Calculated properties

* cubic HfMnCoGe in F-43m: PBEsol+DMFT calculated band gap 0.0 eV
* trigonal Sr3Ti2SnO9 in P-3m1, uniaxial strain ε = -1.2% along [11-20]: r2SCAN+rVV10 calculated band gap 3.0 eV
* monoclinic CsKLi2O2 in Cm: N12 calculated band gap 2.1 eV
* alpha-stannous sulfide, -1.5% equibiaxial strain in (001): HISS calculated band gap 1.5 eV [experiment: unstrained SnS (orthorhombic (GeS-type, Pnma)): band gap 1.16 eV (single crystal, 20 K, x-polarised optical absorption)]
* orthorhombic ScHgGaAl in Pmmm: MS-PBEl calculated band gap 0.0 eV
* monoclinic Mg2HfO4 in C2/m: r2SCANh calculated band gap 5.3 eV
* GaAl2Sb3 in I-4m2, at 1 GPa: evGW@r2SCAN (remark: doubtful: the pseudopotential, basis or grid may have caused an error) calculated band gap 1.6 eV
* monoclinic Mg2CdHgZn2Te6 in P2, +1.2% equibiaxial strain in (001): r2SCAN+SOC calculated band gap 0.7 eV
* trigonal zinc telluride in P3m1: DD-RSH-CAM calculated band gap 2.6 eV [experiment: ZnTe (F-43m): band gap 2.26 eV (298 K)]
* orthorhombic SrLaAuS3 in Cmcm, cell parameters taken from SrYAuS3: DD-r2SCANH+SOC calculated band gap 2.8 eV
* rhombohedral LaH2I in R-3m: rSCAN calculated band gap 2.6 eV
* tetragonal Mg5PdAl in P4/mmm, cell parameters taken from Mg5PdIn: HISS calculated band gap 0.0 eV
* monoclinic BeZn2CdSeTe3 in Pm, at 4 GPa: hybrid DFT (HSE06) calculated band gap 1.9 eV
* tetragonal TaVCr4Ga2 in I4/mmm: PBEsol+SOC (remark: doubtful) calculated band gap 0.0 eV
* monoclinic Cd3Zn3Se2Te4 in Cm: GW (G₀W₀@r2SCAN) calculated band gap 1.4 eV
* trigonal CsPbBiI6 in P312: hybrid DFT (HSE06) calculated band gap 3.3 eV